Computed values

| Compound | Space group | System | Method | Theoretical band-gap energy [eV] | lab value |
|---|---|---|---|---|---|
| NbCr2Se5S | Cm | - | r2SCAN+rVV10 | 0.00 | - |
| Sr4PbO5 | I4, #79 | - | HSE06 | 3.72 | - |
| Rb2HfCl4Br2 | C2/m | on the lattice of Cs2HfCl4Br2 | r2SCAN0 | 6.08 | - |
| B2 TiRu | Pm-3m, #221 | strained +4.5% in shear between [110] and [001] | r²SCAN | 0.00 | unstrained TiRu (B2, Pm-3m): band gap 0 eV (a metal, no gap) |
| NbWGe | P4/nmm, #129 | - | mBEEF | 0.00 | - |
| Mo4ZrS10 | P-3m1 | - | HSE06 | 0.00 | - |
| BaYBi | I4/mmm, #139 | - | PBEsol | 0.00 | - |
| MoReSe4 | P-6m2 | - | rev-vdW-DF2 | 0.00 | - |
| Ti | R-3m, #166 | - | vdW-DF-C09 | 0.00 | Ti (P63/mmc): band gap 0 eV (a metal, no gap) |
| BaTiO3 | Amm2, #38 | strained +4.5% in shear between [010] and [100] | DD-RSH-CAM | 4.98 | unstrained BaTiO3 (tetragonal, P4mm): band gap 3.2 eV |
| MoCo2Ti | I4/mmm, #139 | at 10 GPa | r²SCAN | 0.00 | - |
| CuGeP2 | Ama2, #40 | - | PBEsol | 0.00 | - |
| RuRhNi2Cu8 | I4/mmm, #139 | - | HSE06 | 0.00 | - |
| ZnGa2S2TeSe | P1, #1 | under uniaxial strain of +1.6% in the [001] direction | LDA | 1.34 | - |
| Cu3Sn2Sb | P4/mmm | - | LAK | 0.00 | - |
| hexagonal diamond Si | P6_3/mmc, #194 | strained +0.75% in shear between [11-20] and [0001] | HSE06 | 0.95 | unstrained Si (4-layer polytype, P63/mmc): band gap 1.2 eV (optical transmission) |